Computed values

MS2 gives a free-standing 2D crystal of germanium selenide (+3% biaxial strain in its plane) a CBM depth below vacuum of 3.56 eV.

PET-OMAD-S (machine-learned potential) predicts that trigonal PdPtSbAs [P3m1, no. 156] has a formation enthalpy of -0.33 eV per atom.

PBE+rVV10L predicts that hexagonal LiCdSn [P6$_{3}$/mmc, no. 194] (remark: doubtful) has a density of states within about 0.2 eV of the Fermi energy of 0.382 states/eV per atom.

DFT (r2SCAN) predicts that Ga4N3As [Amm2] (at 1.5 GPa) has a computed band-gap energy of 0.00 eV.

In the lab, Pt (fcc, Fm-3m) at ambient pressure shows a plasma energy of 5.15 eV (optical). DFT-PBEsol predicts that Pt [Fm-3m] (at 1.5 GPa) has a density of states within about 0.2 eV of the Fermi energy of 1.753 states/eV per atom, a Fermi velocity averaged over the Fermi surface of 4.403 10⁵ m/s, an isotropically averaged Drude plasma energy of 8.932 eV and a direction-averaged ρλ of 3.436 10⁻¹⁶ Ω m².

SevenNet-l3i5 (machine-learned potential) gives cubic cesium hexachloroplatinate [Fm$\bar{3}$m, no. 225] (+0.75% uniaxial strain along [001]) a ΔE vs. the undeformed cell of 0.051 meV per atom and an applied uniaxial stress (σ > 0 for tension) of 0.068 GPa.

DFT (LDA) predicts that tetragonal Sc$_{6}$GaC$_{2}$Bi [P4/mmm, no. 123] has a formation enthalpy of -0.79 eV per atom.

PBE+D3(BJ) gives orthorhombic CuBiSCl$_{2}$ [Cmcm, no. 63] (+1% uniaxial strain along [100]) a maximum distance from Bi to its first-shell neighbors of 3.127 angstrom and a mean ε$_{trans}$ of -0.371 %.

DFT-PBEsol predicts that trigonal SnCd$_{3}$O$_{4}$ [P3m1, no. 156] has a mass density of 6.526 g/cm3, an avg. NN distance r$_{NN}$ of 2.181 angstrom, a unit cell dimension a of 3.743 angstrom, a unit-cell edge length c of 10.90 angstrom and an average distance from the Cd site to its 4 nearest neighbors of 2.285 angstrom.

DFT-PBE predicts that cubic Al$_{4}$PN$_{3}$ [P$\bar{4}$3m, no. 215] has a H$_{V}$ (empirical estimate) of 12.69 GPa, a polycrystalline longitudinal sound velocity of 9.449 km s⁻¹, a polycrystalline shear wave velocity of 5.362 km s⁻¹ and a θ$_{D}$ from the mean sound velocity of 757.9 K.

DFT-PBE predicts that tetragonal VTaNb$_{2}$N$_{4}$ [P4/mmm, no. 123] has a density of states within about 0.2 eV of the Fermi energy of 0.539 states/eV per atom, a spin polarization near the Fermi level of 9.79 % and a largest atomic spin magnetic moment of 0.871 Bohr magnetons.

Stillinger-Weber (force field) gives trigonal Cd$_{4}$Zn$_{2}$S$_{3}$Se$_{3}$ [P3m1, no. 156] an average volume per atom of 24.5 Å^3/atom.

RPBE predicts that cubic Lu$_{6}$AuCd [Pm$\bar{3}$, no. 200] has a computed band-gap energy of 0.00 eV.

DFT-PBE predicts that tetragonal InBAs$_{2}$ [P$\bar{4}$m2, no. 115] (+4.5% biaxial strain in the (001) plane, other dimensions held) has an avg. NN distance r$_{NN}$ of 2.375 angstrom, a shortest In–neighbor distance in the first coordination shell of 2.661 angstrom and a maximum distance from In to its first-shell neighbors of 2.661 angstrom.

Measurements on CrSb2 (Pnnm) find a volume of 22.59 Å³/atom (diffraction). SevenNet-0 (machine-learned potential) gives orthorhombic chromium diantimonide [Fdd2, no. 43] an average volume per atom of 22.8 Å^3/atom.

LAK predicts that monoclinic Li$_{2}$LuBiS$_{4}$ [C2/m, no. 12] has a formation enthalpy of -1.47 eV per atom.

DFT (r2SCAN) predicts that ZrMoN2 [P-6m2] (+1% biaxial strain in the (10-10) plane) has a unit-cell edge length c of 5.756 angstrom, a mass density of 8.039 g/cm3, an avg. NN distance r$_{NN}$ of 2.188 angstrom, a shortest Mo–neighbor distance in the first coordination shell of 2.140 angstrom, a maximum distance from Mo to its first-shell neighbors of 2.155 angstrom and an ε$_{⊥}$ (normal to the (10$\bar{1}$0) plane) of -0.777 %.

DFT-PBEsol predicts that CdZn3Te4 [P3m1] (+1.2% biaxial strain in the (0001) plane) has an ε$_{⊥}$ (normal to the (0001) plane) of -0.704 %.

Measurements on unstrained Au2Pb (Fd-3m) find a volume of 20.75 Å³/atom (diffraction). DFT (r2SCAN) predicts that C15 Au$_{2}$Pb (+1.6% biaxial strain in the (001) plane) (remark: doubtful: the k-mesh, or the interpolation on it, may be too coarse) has an average volume per atom of 22.0 Å^3/atom.

DFT-PBE gives Au2AgSn [P-6m2] an average volume per atom of 22.8 Å^3/atom.

DFT-PBE gives HfZrTi2N4 [R3m] (+1% biaxial strain in the (0001) plane) an average volume per atom of 10.9 Å^3/atom.

Experiment gives Co0.5Mn0.5Fe2O4 (Fd-3m) a saturation moment per atom of 0.53 μB (nanostructure, 4.2 K, VSM to 12 T). PBE+U predicts that MnCoFe4O8 [F-43m] has a net magnetic moment μ of 0.86 μ_B/atom.

As measured, Ba0.5Sr0.5TiO3 (alloy, Pm-3m) has a smallest direct gap of 3.96 eV (film, optical transmittance). DFT-PBEsol gives tetragonal ordered Ba$_{0.5}$Sr$_{0.5}$TiO$_{3}$ [P4/mmm, no. 123] (-2.4% uniaxial strain along [100]) a computed E$_{g}$ (direct) of 1.810 eV.

GFN1-xTB (tight binding) gives orthorhombic ordered InP$_{0.25}$As$_{0.5}$Sb$_{0.25}$ [Amm2, no. 38] an average volume per atom of 28.9 Å^3/atom.

PBE+D3(BJ) predicts that monoclinic ordered WS$_{0.5}$Se$_{1.5}$ [P2/m, no. 10] has a shortest S–neighbor distance in the first coordination shell of 2.405 angstrom and a maximum distance from S to its first-shell neighbors of 2.413 angstrom.

DFT (r2SCAN) predicts that trigonal ordered CuAl$_{0.5}$Ga$_{0.5}$O$_{2}$ [P$\bar{3}$m1, no. 164] has an elastic modulus C$_{33}$ of 557.6 GPa, an elastic modulus C$_{44}$ of 34.99 GPa, a Hill-averaged Poisson ratio of 0.319, a polycrystalline longitudinal sound velocity of 7.006 km s⁻¹, a polycrystalline shear wave velocity of 3.613 km s⁻¹ and a θ$_{D}$ from the mean sound velocity of 551.3 K.

When Si (P63/mmc) is measured, the band gap is 1.2 eV (4-layer polytype, optical transmission). hybrid DFT (HSE06) predicts that hexagonal diamond silicon has a computed band-gap energy of 1.00 eV.

optB88-vdW predicts that tetragonal HfZr$_{2}$VO$_{8}$ [P$\bar{4}$m2, no. 115] has a largest atomic spin magnetic moment of 1.061 Bohr magnetons.

As measured, unstrained SiC (6H, P63mc) has a band gap of 3.0 eV (300 K, indirect). hybrid DFT (HSE06) gives moissanite-6H (silicon carbide) (+3% uniaxial strain along [0001]) a computed band-gap energy of 2.78 eV.

Experiment gives unstrained In2O3 (cubic, Ia-3) an electron mass of 0.3 m_e. LAK predicts that corundum-type In2O3 [R-3c] (+1.2% biaxial strain in the (0001) plane) has a m$_{e}$* of 0.19 m0.

DFT-PBEsol gives rhombohedral ordered AlP$_{0.5}$As$_{0.5}$ [R3m, no. 160] (+2.4% biaxial strain in the (0001) plane, other dimensions held) a computed E$_{g}$ (direct) of 1.814 eV.

DFT-PBEsol predicts that chalcopyrite beryllium silicon nitride (-1.6% uniaxial strain along [001]) has an ε$_{s}$ of 8.5.